| Crystal | Space group | Functional | Remark | Result | observed |
|---|---|---|---|---|---|
| LaIr₂ | Fd-3m | PET-OMATPES (a learned potential that was trained on r²SCAN), at its own relaxed structure and not DFT's | - | atomic volume 19.1 Å3/atom | volume = 18.92 Å³/atom (diffraction) |
| fluorite-type lutetium dihydride | - | LDA | - | lattice parameter along the a axis 4.909 Å | a = 5.034 Å (fluorite, 298 K) |
| Th3P4-type hafnium(IV) nitride | - | r²SCAN0 | - | orientation-averaged shear modulus G 127 GPa; aggregate Young's modulus 320 GPa; polycrystalline Poisson's ratio ν 0.266; c11 426 GPa; c12 129 GPa; c13 129 GPa | - |
| orthorhombic OsB2 | Pmmn | PET-MAD, Reuss's bound at 300 K, on a structure that the potential relaxed and DFT didn't | - | bulk modulus K 265 GPa | bulk modulus = 365 GPa |
| cubic rubidium borohydride | F-43m | LAK | - | atomic volume 13.6 Å3/atom | - |
| zincblende magnesium sulfide | - | r²SCAN0 | - | calculated bandgap energy 5.64 eV | - |
| K2Te | Fm-3m | r²SCAN0 | - | ΔHf -1.28 eV/atom | - |
| TaPt3 | P21/m | OFR2 | - | atomic volume 15.4 Å3/atom | volume = 15.35 Å³/atom (diffraction) |
| MoPt2-type VPt₂ | Immm | vdW-DF3-opt2 | - | lattice parameter along the a axis 2.728 Å; b lattice parameter 3.795 Å; unit-cell parameter c 8.368 Å | a = 2.724 Å (X-ray powder diffraction, on the paper's own axes) |
| bcc cesium | - | PBE0 | from a calculation that gave no moduli | c11 2.1 GPa; c12 1.9 GPa; c13 1.9 GPa; c33 2.1 GPa; c44 0.9 GPa; c66 0.9 GPa | C11 = 2.47 GPa (bcc), C12 = 2.1 GPa (bcc, 298 K), C44 = 1.48 GPa (bcc, single crystal, 78 K) |
| NaCl-type strontium sulfide | - | PBE+D3 | without LO-TO splitting | highest optical phonon frequency at Γ 187 1/cm | zone-centre TO phonon = 185 cm⁻¹ |
| Eu₂ZnGe₂OS₆ | P-42₁m | HSE06 | - | calculated minimum direct band gap 2.01 eV | band gap = 2.35 eV (powder, diffuse reflectance) |